DFT results

| crystal | space group | functional | average volume per atom [Å³ per atom] | experimental value |
|---|---|---|---|---|
| GeS | Imma | r²SCAN+D3(BJ) | 26.0 | GeS (Pnma): volume 20.48 Å³/atom (diffraction) |
| C54 TiGe2 | Fddd | r²SCAN | 15.8 | volume 15.97 Å³/atom (diffraction) |
| V2SnO6 | Cm | HSE06 | 11.1 | - |
| SrMgIrO6 | P312 | PBEsol | 13.7 | - |
| Hf3Pt2NiAl3 | P-62m | r²SCAN | 16.8 | - |
| Fr3Cu3Sb2 | R-3m | r²SCAN+SOC | 36.6 | - |
| CsCuCdS2 | Cmme | vdW-DF2 | 30.1 | - |
| HfTiNbSi6 | Imm2 | PBEsol | 14.7 | - |
| Ti6GaC | R-3 | PET-OMat-S (machine-learned potential) | 15.7 | - |
| NaMg2AlS4 | I-42m | r²SCAN+rVV10 | 22.4 | - |
| ordered GaP0.4As0.6 | Imm2 | PET-OMAD-S+D3(BJ) (machine-learned potential) | 21.0 | - |
| Ca3MgS4 | Cmmm | LDA | 20.4 | - |
| KLi2Au3P2 | R-3m | r²SCAN | 21.6 | - |
| Ga3AlPAs3 | Pmm2 | GFN1-xTB (tight binding) | 23.1 | - |
| Ge4Si9C | Cm | PET-OMat-S (machine-learned potential) | 19.4 | - |
| RbEuS2 | R-3m | PBEsol | 27.7 | volume 28.12 Å³/atom (293 K, diffraction) |
| LiBiF4 | I41/a | r²SCAN+D3(BJ)-ATM | 12.9 | volume 13.25 Å³/atom (diffraction) |
| K2CaBr4 | C2/m | r²SCAN | 33.8 | - |
| Zr2Br3ClI4 | P1 | HSE06+D3 | 38.8 | - |
| HfWO4 | Cmmm | r²SCAN | 11.9 | - |
| Ga2Al3PAs4 | Imm2 | MACE-MPA-0 (machine-learned potential) | 22.9 | - |
| ordered Hf0.5Ti0.5Ni | R-3m | PET-OMat-S (machine-learned potential) | 15.1 | - |
| NaLiNb2Se4 | P-3m1 | PET-MAD-S 1.6 (machine-learned potential) | 19.3 | - |
| Sc2BiS | Pmmn | vdW-DF3-opt2 | 22.1 | - |